Computed values

Formula	Symmetry	Case	Method	Result	measured
NaBi	-	film with its surfaces parallel to the (110) planes, about 12 Å thick ({100} on the underlying cubic axes), with Li for the outermost Na	GGA-PBEsol	work function φ 4.10 eV	-
WSSe	No. 164	freestanding sheet, 1 layer	HSE06@PBE	theoretical band gap Eg 2.37 eV	WSSe (P3m1): optical gap = 1.9 eV (film, 1 layer, 0 K, photoluminescence)